Simulation summary

formula & space group & system & experiment & functional & remark & result \\
\hline
Sc$_{2}$YCaSe$_{4}$ & No. 10 & - & - & DFT-HSE06 & - & density of states N(E) averaged over approximately E$_{F}$ ± 0.4 eV 0.423 states/eV per atom \\
Cu$_{2}$KRbH$_{4}$ & No. 216 & - & - & DFT-HSE06 & doubtful: the cell's symmetry or starting geometry may have kept it from a lower structure & shear modulus (VRH average) 21.34 GPa; Young's modulus (Voigt–Reuss–Hill average) 53.69 GPa \\
CdScMg$_{2}$ & No. 139 & - & - & DFT (LDA) & - & density of states N(E) averaged over approximately E$_{F}$ ± 0.4 eV 0.551 states/eV per atom \\
AgIr$_{2}$Mg$_{3}$ & - & (110)-cut slab, thickness ≈ 11 Å, indices referred to the ordered cell, Au substituted for the outermost Ag & - & DFT-HSE06 & - & density of states N(E) averaged over approximately E$_{F}$ ± 0.2 eV 0.253 states/eV per atom \\
Sc3Ir2Zn & P4/mmm & (101) surface, 9.1 Å film & - & DFT-r2SCAN & - & workfunction 3.60 eV \\
TiTaNbMn3 & I4/mmm & - & - & DFT (LDA) & - & density of states N(E) averaged over approximately E$_{F}$ ± 0.4 eV 0.688 states/eV per atom; largest single-site spin moment (m$_{max}$) 0.004 μ_B \\
AgYSrSSe$_{2}$ & No. 63 & (110) facet, 7.8 Å thick layer & - & HSE03 & - & conduction band minimum below the vacuum level 2.89 eV \\
TaSrF$_{7}$ & No. 11 & (010) facet, 7.2 Å thick layer & - & DFT (LDA) & - & conduction band minimum below the vacuum level 4.02 eV \\
Mo2STe3 & C2/m & sheet, 2 layers & - & DFT (LDA) & - & VBM depth below vacuum 4.60 eV \\
WC-type WN & - & - & a = 2.9 Å (hP2) & DFT-r2SCAN & - & unit-cell edge length a 2.850 Å; unit-cell parameter c 2.894 Å \\
ICl & Cm & neutral Cl vacancy (1-fold site), 32-atom cell & - & r2SCAN+D3(BJ) & - & net spin magnetic moment per cell 1 μ_B; largest single-site spin moment (m$_{max}$) 0.290 μ_B \\
orthorhombic Cu$_{2}$BaSe$_{2}$ & - & (001) facet, 10.6 Å thick layer & bulk Cu2BaSe2 (Pnma): band gap = 1.63 eV (diffuse reflectance) & HISS & - & calculated E$_{g}$^dir 1.736 eV \\
Zn$_{3}$CdSe$_{2}$Te$_{2}$ & No. 160 & (11-20) facet, 8.4 Å thick layer & - & HISS & doubtful: it includes the strain energy of another functional's geometry & γ$_{surf}$ 0.31 J m⁻² \\
SnPb$_{2}$STe$_{2}$ & No. 156 & (11-20) facet, 11.0 Å thick layer & - & r2SCAN+rVV10+SOC & - & VBM depth below vacuum 4.63 eV \\
Mo$_{5}$W$_{7}$ & No. 12 & - & - & DFT-PBEsol & - & mean atomic volume 15.5 Å³ per atom \\
CoRuCaAs$_{2}$ & No. 119 & (100) facet, 7.9 Å thick layer & - & DFT-r2SCAN & - & calculated band gap 0.00 eV \\